According to DFT (r2SCAN), Os2Be2Si [I4/mmm] has an E_f of -0.08 eV atom⁻¹.
According to r²SCAN+U, Co2O(PO4) [P-1] has an E_f of -1.81 eV atom⁻¹.
According to r²SCAN+rVV10, TlAsTe2 [R-3m] has an E_f of -0.12 eV atom⁻¹.
At the DFT (r2SCAN) level, Mn3Os [Immm] shows an E_f of -0.08 eV atom⁻¹.
According to DFT (r2SCAN), GaAlN2 [R-3m] has an E_f of -0.79 eV atom⁻¹.
At the r²SCAN+U level, Mn2FeCrO6 [Ibca] shows an E_f of -2.00 eV atom⁻¹.
At the r²SCAN+U level, lanthanum cobaltite (LaCoO3) [Imma] shows an E_f of -2.55 eV atom⁻¹. As measured, LaCoO3 (R-3c) has a formation enthalpy of -1232 kJ/mol (powder, 298.15 K, acid solution calorimetry).
According to r²SCAN+rVV10, VHSe2 [P63/mmc] (NM calculation) has an E_f of -0.62 eV atom⁻¹.